With r2SCAN meta-GGA, we obtain for CsRbPtH2 (R3m) an electron effective mass of 0.71 m_e.
Calculations on Ag2ZrCl6 (R-3, no. 148) (-1% (0001) biaxial strain) with DFT-LDA yield an elastic strain energy of 0.634 meV atom⁻¹ and an average in-plane stress (tensile positive) of -0.462 GPa.
Calculations on BaCuAlSi2 (I-4m2, no. 119) (uniaxial strain ∥ [001]: +1.6%) with SevenNet-l3i5 (machine-learned potential) yield a mean atomic volume of 20.4 Å³ per atom.
With DFT (PBEsol), we obtain for CsLiBr2 (P4/mmm) a volumetric mass density of 3.295 g/cm^3, a mean nearest-neighbour (NN) spacing of 3.348 Å, an average nearest-neighbor distance around Li (CN = 6) of 3.355 Å and an average nearest-neighbor distance around Cs (CN = 6) of 3.355 Å.
Calculations on In2Ga2NSb3 (P3m1) (on the lattice of In2Al2NSb3) with DFT (PBEsol) yield a computed bandgap of 0.00 eV.
With r2SCAN-L, we obtain for PCl3 (P-1) (remark: doubtful) a hole effective mass mh* harmonically averaged over directions of 2.013 m_e.
With HSE06 hybrid DFT, we obtain for ZrPd3Au2 (Cmmm) a mean atomic volume of 16.5 Å³ per atom.
With HSE06 hybrid DFT, we obtain for In3AlAs2Sb2 (Cmm2) a lattice parameter along the a axis of 8.775 Å, a b-axis length of 8.821 Å, a length of lattice vector c of 6.227 Å, a volumetric mass density of 5.270 g/cm^3, a mean nearest-neighbour (NN) spacing of 2.614 Å and a minimum distance from As to its nearest neighbors of 2.518 Å.
Calculations on NaLiIn2O4 (I-4) with r2SCAN+D3(BJ) yield a static k value of 7.1.
Calculations on antifluorite Rb2O (Fm-3m, no. 225) with PBE0 yield a computed min. direct gap of 4.006 eV.
Calculations on monoclinic ZrO2 with DD-r2SCANH yield a computed bandgap of 5.94 eV. Measurements on it find a band gap of 5.3 eV.
With HSE06 hybrid DFT, we obtain for Al2PAs (P3m1) a computed min. direct gap of 2.763 eV.